compound, space group, theory, formation energy [eV per atom], observed
hexagonal BaAu4In6, P-6m2, DFT-r2SCAN, -0.5, -
Sr2Pb, Pnma, DFT-r2SCAN, -0.7, -
hexagonal LiNdGe, P-62m, DFT-r2SCAN, -0.8, -
trigonal RbLiVCl6, P312, r2SCAN+U+rVV10, -1.6, -
hexagonal plutonium(III) oxysulfide, P63/mmc, DFT-r2SCAN, -3.1, -
cubic Cs2NaRhCl6, Fm-3m, r2SCAN+rVV10, -1.8, -
monoclinic TlHCl4, C2/c, r2SCAN+rVV10, -0.8, -
Cs3CrS3, Cmce, r2SCAN+rVV10, -1.3, -
tetragonal Mg5ZrPd4, P4/mmm, DFT-r2SCAN, -0.6, -
AgAu7In2Sb2, C2/m, DFT-r2SCAN, -0.1, -
tetragonal MnPdCuAu, I-4m2, DFT-r2SCAN, -0.3, -
C8H12Cl2N6O4, C2/c, r2SCAN+rVV10, -0.4, -
monoclinic W7Mo5, C2/m, DFT-r2SCAN, 0.0, -
monoclinic dysprosium iodate, P21/c, DFT-r2SCAN, -1.1, "Dy(IO3)3 (phase not stated): formation enthalpy = -329 kcal/mol, or -1.1 eV/atom (298 K)"
tetragonal Co2VGa, P4/mmm, DFT-r2SCAN, -0.2, "Co2VGa (Fm-3m): formation enthalpy = -113.6 kJ/mol, or -0.2943 eV/atom (powder, 298 K, high-temperature direct synthesis calorimetry)"
tetragonal LaY2MgN, P4/mmm, DFT-r2SCAN, -0.8, -
Au12Zn6Ge, R-3, DFT-r2SCAN, -0.1, -
tetragonal Ba4In2F, I4/mmm, DFT-r2SCAN, -1.2, -
monoclinic PdPt2Bi4, C2/m, r2SCAN+rVV10, -0.3, -
trigonal potassium hexafluoroiridate(IV), P-3m1, DFT-r2SCAN, -2.4, -
orthorhombic La3Ni2Sn3, Cmcm, DFT-r2SCAN, -0.7, -
Ba3AgPuS6, R-3c, r2SCAN+rVV10, -1.9, -
tetragonal KFeCl2F, P4/mmm, r2SCAN+U, -2.0, -
Hf4ZrPd, P4/mmm, DFT-r2SCAN, -0.2, -
Ba2AgZn7, P-4m2, DFT-r2SCAN, -0.2, -
trigonal RaFeTeO6, P312, r2SCAN+U, -1.8, -
orthorhombic Sc2MgN, Cmcm, DFT-r2SCAN, -1.1, -
Sc3Zr3CuTe2, P-62m, DFT-r2SCAN, -0.6, -
monoclinic LiCePa2Se4, P2/m, DFT-r2SCAN, -1.6, -
monoclinic NiRh3B2, C2/m, DFT-r2SCAN, -0.3, -
orthorhombic BaCuInS3, Cmcm, DFT-r2SCAN, -1.2, -
triclinic C14H10N4, P-1, r2SCAN+rVV10, 0.1, -